Computed values

HSE06 gives a neutral vacant O site (VO) in BaIn₂O₄ (Fd-3m, #227) (28-atom cell) a calculated largest gap near EF of 1.843 eV and a calculated E_gap (HOMO-LUMO) of 1.843 eV. In the lab, undoped BaIn2O4 (monoclinic, P21/c) shows a band gap of 2.8 eV (powder, diffuse reflectance).
HSE06 predicts that the (11-20) surface of MgSn4Te5 (R-3m) (4.4 Å film) has an IP of 5.33 eV.
r²SCAN predicts that Sn substituting for V in Sc2VAlO6 (R3) (1 in 4) has a cell parameter a of 5.158 Å, a c-axis lattice parameter of 13.68 Å, a mean distance between the dopant and its 6 nearest neighbours of 2.063 Å and a relative variation of the volume per atom of 1.883 %.
GGA-PBEsol predicts that a neutral vacant Zr site (VZr) (site 1 of 2) in Zr₃Pd₁₂In (P4/mmm, #123) (32-atom cell) has an electronic density of states near the Fermi level (within about 0.4 eV) of 0.595 states/eV per atom.
vdW-DF3-opt2 predicts that a neutral vacant P site (VP) in SrRuP (P4/nmm, #129) (24-atom cell) has an electronic density of states near the Fermi level (within about 0.4 eV) of 0.665 states/eV per atom.
TM predicts that a (100)-oriented surface of NbIr (Pmma, #51) (6.8 Å film) (remark: doubtful: it includes the strain energy of another functional's geometry) has an E_surf of 2.85 J/m2.
HISS gives a (100)-oriented surface of HfNb₂Ga₂ (P4/mbm, #127) (7.0 Å film) (remark: doubtful: it includes the strain energy of another functional's geometry) an E_surf of 2.81 J/m2.
optPBE-vdW gives S substituting for Se (next to 1 Mo and 2 Ti) in a sheet of Ti2ZrMoSe8 (1 in 16) a work function Φ of 5.50 eV.
GGA-PBEsol gives an O dopant on a N site (ON) (site 2 of 3) in Ti₇C₂N₅ (R-3m, #166) (20% O) an electronic density of states near the Fermi level (within about 0.4 eV) of 0.419 states/eV per atom.
GGA-PBEsol gives a (10-10) film of Ni6Zn2Ge (about 12 Å thick (on the ordered crystal's own axes), with Pd for the outermost Ni) a work function Φ of 4.95 eV.
GGA-PBEsol gives Cd5S3Te2 (Imm2) (remark: doubtful: the gap is so narrow that the bands may be inverted) a hole eff. mass (directional harmonic avg.) of 0.418 m₀.
r²SCAN predicts that Cd₂Hg₃Zn₂Te₇ (Cm, #8) has a cell parameter a of 7.876 Å, a lattice parameter b of 4.547 Å and a c-axis lattice parameter of 26.25 Å.